We ran r²SCAN on rhombohedral BaTi16N20 [R-3m] and found that its atomic volume is 11.8 Å3/atom.

When CuSn2(AsO4)3 [Cc] is calculated with r²SCAN, the atomic volume is 14.6 Å3/atom.

When Ti3SiC2 (P63/mmc) is measured, the volume is 11.96 Å³/atom (diffraction). We ran r²SCAN on alpha-titanium silicocarbide and found that its atomic volume is 12.0 Å3/atom.

We ran r²SCAN on tetragonal NaYZrSbBr [I4/mmm] and found that its atomic volume is 26.6 Å3/atom.